According to PBEsol, cubic Au (gold) (Im-3m) has a ρ_calc of 19.20 g cm⁻³ and an average distance from Au to its 8 nearest neighbors of 2.807 Å. Experiment gives Au (ccp, Fm-3m) a density of 19.32 g/cm³ (293 K).

At the PBEsol level, trigonal InAuAgSb (P3m1) shows a volume of 22.5 Å³/atom.

At the GLLB-SC level, trigonal GaBPSb (P3m1) (+3% biaxial strain in the (0001) plane, other dimensions held) shows a hole effective mass (harmonic mean over directions) of 0.213 m_e.

According to PBEsol, zinc-blende gallium arsenide (+2.4% uniaxial strain along [110]) has a lowest optical-branch frequency at the BZ center (negative for an imaginary mode) of 259.5 cm-1, a lattice thermal conductivity at 300 K, averaged over x, y and z of 34.81 W/(m·K) and a direction-averaged lattice contribution to the thermal conductivity at 300 K with every element isotopically pure of 35.51 W/(m·K). When unstrained GaAs (F-43m) is measured, the thermal conductivity is 0.46 W/(cm K) (300 K).

At the PBEsol level, cuprite cuprous oxide shows an incompressibility of 130 GPa. Measurements on it find a bulk modulus of 105 GPa.

At the PBE level, Ga2AlBN4 (P-42m) shows an electron effective mass m* of 0.29 m_e.

According to PBEsol, zinc-blende BP (F-43m) (-1% uniaxial strain along [111]) has an incompressibility of 175 GPa. In the lab, unstrained BP (F-43m) shows a bulk modulus of 172 GPa.

According to PET-OMat-S (machine-learned potential), tetragonal B2PSb (P-4m2) (at 2 GPa) has a lattice thermal conductivity at 300 K, averaged over x, y and z of 195.8 W/(m·K), a 300 K lattice thermal conductivity (LTC) transverse to the c axis of 218.8 W/(m·K), a lattice contribution to the c-axis thermal conductivity at 300 K of 150.0 W/(m·K) and a direction-averaged lattice contribution to the thermal conductivity at 300 K with every element isotopically pure of 251.7 W/(m·K).

At the PET-OMat-S (machine-learned potential) level, half-Heusler ZrCoAs shows an E_form of -0.88 eV per atom.

According to PBEsol, Li2CaGeO4 (I-42m) has an E_form of -2.35 eV per atom.

At the LDA level, Ba3ZnCd2 (P-3m1) shows an incompressibility of 28 GPa.

At the PBEsol level, cubic Li2AuGe (F-43m) shows an a-axis lattice constant of 6.145 Å, a ρ_calc of 8.114 g cm⁻³ and an average distance from each atom to its closest neighbor of 2.661 Å. In experiments on Li2AuGe (F-43m), a = 6.17 Å (diffraction).

At the LAK level, AlB2-type NbB2 (P6/mmm) (at 2 GPa) shows a volume of 9.3 Å³/atom.

According to PBEsol, tetragonal LiBPbO4 (I-4) (on the lattice of LiBGeO4) has a lowest optical-branch frequency at the BZ center (negative for an imaginary mode) of 140.8 cm-1.

At the PBEsol level, hexagonal Ru2MoNi (P-6m2) shows an incompressibility of 286 GPa.

According to LDA, rhombohedral NaAsCO (R3m) has a volume of 25.7 Å³/atom.